First-principles data

According to HSE06, the lanthanum nickel palladium arsenide LaNiPdAs2 (I-4m2) has a volume of 18.2 Å³/atom.

At the r2SCAN-L level, the beryllium magnesium cadmium selenide BeMgCd2Se4 (P-42m) shows a volume of 24.9 Å³/atom.

According to r2SCAN+D3(BJ)-ATM, C6 Si5 Ti1 (P3m1) has a volume of 10.7 Å³/atom.

At the N12 level, Ag1 Al1 S4 Si1 (I-4) (+1% equibiaxial strain in (001)) shows a volume of 21.7 Å³/atom.

According to MEAM (force field), L11 PtCu (pressurized to 9 GPa) has a volume of 13.2 Å³/atom.

At the LDA level, C4 Si1 Ta1 Ti2 (P3m1) shows a volume of 12.3 Å³/atom.

According to r2SCAN, As1 B6 N5 (Pmm2) has a volume of 7.0 Å³/atom.

At the LDA level, the sodium gallium silicide NaGaSi (P4/nmm) shows a volume of 19.8 Å³/atom.

At the optB86b-vdW level, intermetallic Pd3Zn (P-6m2) shows a volume of 14.6 Å³/atom.

At the PBEsol level, B1 In3 P2 Sb2 (Pmm2) shows a volume of 25.3 Å³/atom.

In experiments on MoN (P63mc) at ambient pressure, the volume is 10.01 Å³/atom (diffraction). According to PET-OMat-S (machine-learned potential), MoN (P63/mmc) (at 1.5 GPa) has a volume of 10.0 Å³/atom.

At the rev-vdW-DF2 level, Cu2AuIn (P4/mmm) shows a volume of 15.5 Å³/atom.